Calculated properties

Formula & Space group & System & Method & Remark & Result & experiment \\
\hline
NbB$_{2}$ (niobium diboride) & #141 & - & r2SCAN & - & E$_{f}$ -0.74 eV/atom & NbB2 (P6/mmm): formation enthalpy -251 kJ/mol (298 K) \\
Mg5SiSb & P4/mmm & (113) surface & r2SCAN & - & E$_{surf}$ 0.40 J/m^2 & - \\
ZnCo$_{2}$O$_{4}$ (zinc cobaltite) & #160 & - & r2SCAN & - & theoretical band gap 0.00 eV & ZnCo2O4 (Fd-3m): band gap 1.3 eV (film, x-ray photoemission and absorption with optical spectroscopy) \\
MgTiAs₂O₈ & Cmm2 & - & DD-r²SCANH with spin-orbit coupling & - & smallest vertical gap relative to the band gap E$_{g}$, both from DD-r2SCANH 0.07 eV & - \\
(010)-oriented AuSi$_{2}$P$_{3}$ surface & #44 & - & r2SCAN & - & E$_{surf}$ 0.59 J/m^2 & - \\
RhTl$_{3}$ & #136 & - & r2SCAN & - & magnetization M 0.00 Bohr magnetons per atom & - \\
TlBiO$_{2}$ & #15 & - & r²SCAN with the gap of HSE06, with independent particles & - & maximum refractive index over all polarization directions at a wavelength of 633 nm 2.46 & - \\
LiAlH4 & Cmmm & - & r2SCAN & - & calculated density 1.22 g/cc; energy above the convex hull of competing phases 9 meV atom⁻¹; atomization energy per atom 2.64 eV/atom & LiAlH4 (P21/c): density 917 kg/m³ (298 K), cohesive energy 1472.7 kJ/mol (298.15 K, atomisation enthalpy at 298 K) \\
(010)-oriented Sr$_{2}$LaGeN surface & #62 & - & r2SCAN & may be polar & E$_{surf}$ 0.89 J/m^2 & - \\
RbCuO & #142 & temperature: 300 & Boltzmann equation in PET-MAD, on a structure that the potential relaxed and DFT didn't & - & Tr(κ$_{L}$)/3 at 300 K (BTE, ML interatomic potential) 0.60 W/(m K); lattice thermal conductivity along the most conductive direction at 300 K from the Boltzmann transport equation with a machine-learned potential 0.83 W/(m K); κ$_{L}$ along the lowest-κ direction at 300 K (MLIP, BTE) 0.49 W/(m K); ratio of κ$_{L}$ along the most conductive direction to that along the least conductive at 300 K (Boltzmann transport, ML interatomic potential) 1.70; mean lattice contribution to the thermal conductivity at 300 K with all elements monoisotopic (Boltzmann equation, machine-learnt potential) 0.60 W/(m K); mean relative phonon linewidth at 300 K (BTE, machine-learning potential) 7.16 % & - \\
As2S3 & P63 & temperature: 600, bands: hse06, doping: 21 & r²SCAN's bands fitted to HSE06's (with spin-orbit coupling) & - & E$_{g}$ used (HSE06+SOC, < 0 for band overlap) 2.16 eV & - \\
(10$\bar{1}$)-oriented AlGeO$_{2}$N surface & #9 & - & r2SCAN & may be polar & E$_{surf}$ 1.90 J/m^2 & - \\
CrSiS$_{3}$ & #12 & temperature: 300 & Boltzmann equation in r²SCAN+rVV10 & - & mean relative phonon linewidth at 300 K (BTE, r2SCAN) 0.38 %; coherence fraction κ$_{C}$/(κ$_{P}$ + κ$_{C}$) at 300 K from r2SCAN BTE calculations 0.62 % & - \\
Ac$_{4}$AsS$_{3}$ & #166 & - & r2SCAN & - & volume per atom 29.6 Å³/atom & - \\
RbBiO$_{2}$ & #57 & - & r²SCAN+rVV10 & - & maximum acousto-optical figure of merit n⁶p²/(ρv³) for longitudinal sound waves 103.50 10⁻¹⁵ s³/kg; maximum Brillouin figure of merit n⁷p²/(ρv) 690.1 10⁻⁹ m² s/kg; pressure dependence of the mean index of refraction d⟨n⟩/dP 45.43 10⁻³ per GPa; largest stress-optical coefficient 21.4 per TPa & - \\
KSbTe & #11 & - & r²SCAN+rVV10 & - & volume per atom 37.8 Å³/atom & - \\